Calculated properties

HSE06 run on CdMg4S4Se in I-4m2 finished: computed VBM–CBM gap = 3.60 eV
HSE06 run on OSr in P63/mmc, No. 194 finished: computed VBM–CBM gap = 4.38 eV [observed: OSr (Fm-3m): band gap = 5.8 eV]
sX-LDA run on BiHfNi in F-43m, No. 216, under biaxial strain of +3% in the (110) plane finished: computed VBM–CBM gap = 0.00 eV
HISS run on In4MgPd2Sr in Immm, No. 71 finished: computed VBM–CBM gap = 0.00 eV
HISS run on Zn2SnSiN4 in I-4 finished: computed VBM–CBM gap = 3.62 eV
HSE06 run on ordered Mg0.5Zn0.5O in C2/m, No. 12, -2% strain applied along the [010] axis finished: computed VBM–CBM gap = 4.03 eV [observed: Mg0.5Zn0.5O (alloy): band gap = 4.5 eV (film)]
HSE06 run on KO4Rb2Tc in I-4, No. 82, pressurized to 5 GPa finished: computed VBM–CBM gap = 2.38 eV
PBEsol run on Mg2GeSe4 in Fd-3m, at 3 GPa finished: computed VBM–CBM gap = 0.00 eV [observed: Mg2GeSe4 (orthorhombic, Pnma) at ambient pressure: band gap = 2.02 eV (single crystal)]
mBJ run on Na2O2Zn in I4/mmm, No. 139 finished: computed VBM–CBM gap = 3.33 eV
HSE06 run on AgI6LaRb2 in P-3m1, No. 164, lattice parameters set to Cs2LaAgI6 values finished: computed VBM–CBM gap = 3.59 eV
TM run on chalcopyrite BeGeN2 finished: computed VBM–CBM gap = 3.19 eV [observed: BeGeN2 (Pmc21): band gap = 4.9 eV (powder, diffuse reflectance)]
DD-r²SCANH run on anatase TiO2 in I41/amd, +1.5% shear strain between [001] and [100] finished: computed VBM–CBM gap = 3.94 eV [observed: unstrained TiO2 (anatase, I41/amd): band gap = 3.3 eV (298 K, stated as direct)]
HSE06 run on W6B3C in Amm2 finished: computed VBM–CBM gap = 0.00 eV
HSE06 run on AsHKNa in P3m1, No. 156 finished: computed VBM–CBM gap = 1.45 eV
HSE06 run on PdSeSr2 in R-3m, No. 166 (remark: doubtful: the k-points may have missed a band edge, or a crossing of bands) finished: computed VBM–CBM gap = 0.92 eV
PBEsol run on InGaY4Sb6 in Cm finished: computed VBM–CBM gap = 0.00 eV
r²SCAN+SOC run on Au3Hg2 in I4/mmm finished: computed VBM–CBM gap = 0.00 eV
r2SCAN run on AgInNi4 in Cmmm, No. 65 finished: computed VBM–CBM gap = 0.00 eV
HSE06 run on B2PAs in P-4m2 finished: computed VBM–CBM gap = 1.79 eV
LC-ωPBE run on AlSb in P42/mnm, -1% uniaxial strain along [110] finished: computed VBM–CBM gap = 5.33 eV [observed: unstrained AlSb (phase not stated): band gap = 1.6 eV (indirect, conduction minimum at X)]
HSE06 run on GaSe2Y3 in Immm, No. 71, ε_biax = +2% in the (001) plane, all other strains zero finished: computed VBM–CBM gap = 0.00 eV
sX-LDA run on Al3CaPt in I4mm, No. 107 finished: computed VBM–CBM gap = 0.00 eV
HSE06 run on wurtzite SiGe in P63mc, +2.4% biaxial strain in the (0001) plane finished: computed VBM–CBM gap = 0.69 eV [observed: Si0.5Ge0.5 (alloy, amorphous): optical gap = 1.45 eV (film, hydrogenated a-Si,Ge:H, about 50 at.% Ge, glow discharge, Tauc plot)]
RS-DDH run on Mg2PSb3Si2 in C2, No. 5 finished: computed VBM–CBM gap = 1.31 eV